First-principles data

LDA predicts that HfSSe in P3m1 has a second-order elastic constant C$_{33}$ of 59.24 GPa and a second-order elastic constant C$_{44}$ of 18.17 GPa.
GW (G0W0@PBE) gives Lu$_2$O$_3$ (lutetia) in P$\bar{3}$m1 (remark: doubtful: differences from other cells or methods may come from unequal k-meshes, smearings or other settings) a calculated VBM–CBM gap of 4.24 eV. Experimentally, Lu2O3 (Ia-3) has a band gap of 5.5 eV.
PBEsol gives indium gallium arsenide (In$_2$GaAs$_3$) in Imm2 a cell volume per atom of 26.2 Å³ per atom.
PBE predicts that hafnium zirconium iron silicide (HfZrFe$_2$Si$_2$) in P$\bar{6}$2m (on the lattice of HfZrRe2Si2) has a magnetic moment of 0.31 μ_B/atom.
HSE06 predicts that ordered Sc$_{0.875}$Al$_{0.125}$N in Fmm2 has a calculated E$_g$^dir of 2.482 eV.
AM05 predicts that a 2D sheet of WSSe (+3% biaxial strain in its plane) (remark: doubtful) has an electron affinity χ of 3.79 eV.
PET-MAD-S 1.6 (machine-learned potential) gives hafnium zirconium niobium nitride (HfZrNbN$_3$) in P3m1 a Hill-averaged shear modulus G$_H$ of 114.9 GPa, a Hill Young's modulus E$_H$ of 293.9 GPa, a second-order elastic constant C$_{11}$ of 363.4 GPa, a second-order elastic constant C$_{12}$ of 128.1 GPa, a second-order elastic constant C$_{13}$ of 169.6 GPa and a second-order elastic constant C$_{33}$ of 335.4 GPa.
GW (G0W0@PBE) gives half-Heusler titanium cobalt antimonide in F$\bar{4}$3m (+1.2% biaxial strain in the (111) plane) a calculated E$_g$^dir of 1.915 eV.
PBEsol gives Y$_2$TeO$_6$ in R$\bar{3}$ (on the lattice of La2TeO6) (remark: doubtful) a m$_h$* (harmonic average over directions) of 2.622 mₑ.
PBEsol predicts that Co3Pd2Si10 in C2/m has a cell volume per atom of 13.7 Å³ per atom.
GW (G0W0@PBE) predicts that SnO2 in Fd-3m has a calculated VBM–CBM gap of 4.02 eV. In the lab, SnO2 (P42/mnm) shows a band gap of 3.6 eV (n-type).
HSE06+D4 gives SiO$_2$ (silicon dioxide) in P3$_1$21 (+2.4% biaxial strain in the (0001) plane) a calculated E$_g$^dir of 8.009 eV. When unstrained SiO2 (P42/mnm) is measured, the optical gap is 8.75 eV (single crystal, 290 K, optical absorption threshold).
PET-OMat-S+D3(BJ) (machine-learned potential) gives CdHgCl$_2$Br$_2$ in P2$_1$/m (remark: without LO-TO splitting) a highest optical phonon frequency at Γ of 208 cm^-1.
PBEsol gives ordered TlCl$_{0.5}$Br$_{0.5}$ in Fd$\bar{3}$m a crystal density of 6.552 g/cm³, an average nearest-neighbor distance of 3.190 Å and a length of lattice vector a of 12.86 Å.
PBE gives the Ni-Cu-Al compound Ni$_2$Cu$_3$Al$_5$ in P4/mmm (+1.5% shear strain between [001] and [100]) an average nearest-neighbor distance of 2.524 Å, a minimum first-shell coordination distance d$_{min}$ of Al of 2.490 Å and a maximum first-shell bond length around aluminum of 3.079 Å.
PBEsol predicts that tungsten indium boride (WIn$_2$B$_2$) in Imm2 (+1.12% shear strain between [100] and [010]) has an average nearest-neighbor distance of 2.105 Å, a minimum first-shell coordination distance d$_{min}$ of B of 1.718 Å and a maximum first-shell bond length around boron of 1.718 Å.